Formula, Symmetry, Case, Functional, Remark, Result, experiment
MgCo3O4, "P3m1, trigonal", -, PBEsol, not the ground state; without LO-TO splitting, ω_max(Γ) 572 cm-1, -
Li4NaF5, I4/mmm, -, SevenNet-l3i5 (machine-learned potential), -, shear modulus (VRH average) 35.86 GPa; VRH Young's modulus 88.42 GPa; elastic constant C11 103.9 GPa; elastic constant C12 28.69 GPa; elastic constant C13 32.33 GPa; elastic constant C33 102.0 GPa, -
ZrSe2, P-3m1, -, MACE-MPA-0+D3(BJ) (machine-learned potential), -, shear modulus (VRH average) 23.35 GPa; VRH Young's modulus 55.67 GPa; elastic constant C11 107.7 GPa; elastic constant C12 13.81 GPa; elastic constant C13 4.62 GPa; elastic constant C33 40.97 GPa, -
Ir4CoCu4Al7, Cmm2, -2.25% biaxial strain in the (100) plane, LDA, -, magnetization M 0.11 μB/atom, -
SnWSe5, "I4mm, tetragonal", -, PBE, -, formation energy 0.08 eV atom⁻¹, -
zirconium diarsenide, "Pnma, orthorhombic", -, PBEsol, -, average volume per atom 18.7 A^3/atom, volume 18.87 Å³/atom (diffraction)
YHg, "Fm-3m, cubic", -, WC, -, average volume per atom 27.9 A^3/atom, YHg (Pm-3m): volume 24.96 Å³/atom (diffraction)
SnPtSe4, -, "sheet, +2.25% biaxial strain in its plane", rVV10, -, electron affinity 4.76 eV, -